Computed values

crystal	symmetry	case	functional	remark	result	experiment
MgCd<sub>2</sub>Zn<sub>3</sub>Se<sub>6</sub>	P3m1, no. 156	-	MACE-MPA-0 (machine-learned potential)	-	formation energy from the elements -0.76 eV atom⁻¹	-
Ti<sub>2</sub>TaAl<sub>3</sub>	P-3m1, no. 164	-	PET-OMAD-S (machine-learned potential)	without LO-TO splitting	maximum zone-center phonon frequency (no LO-TO splitting) 348 1/cm	-
hexagonal diamond Si	P63/mmc	-	DFT-LDA	without LO-TO splitting	maximum zone-center phonon frequency (no LO-TO splitting) 508 1/cm	highest zone-centre phonon 516 cm⁻¹ (4-layer polytype, powder, Raman at room temperature)
KAsS<sub>2</sub>	P-3m1, no. 164	-	DFT-LDA	-	computed energy gap 0.76 eV	-
Sn3Si2Ge	Imm2	-0.5% biaxial strain in the (001) plane	DFT (PBEsol)	-	computed lowest direct bandgap 0.241 eV	-
Ti<sub>2</sub>AlC	R-3m, no. 166	biaxially strained by -0.5% in the (11-20) plane	DFT (PBEsol)	-	computed energy gap 0.00 eV	unstrained Ti2AlC (MAX phase, P63/mmc): band gap 0 eV (a metal, no gap)
Rb2LiBi	Cmcm	-2% biaxial strain in the (001) plane	vdW-DF-C09	-	elastic strain energy 3.055 meV/atom; average in-plane normal stress (+ tensile, − compressive) -0.619 GPa	-
ordered ZnTe<sub>0.75</sub>Se<sub>0.25</sub>	Amm2, no. 38	-	r2SCAN+D3(BJ)-ATM	-	computed lowest direct bandgap 1.423 eV	-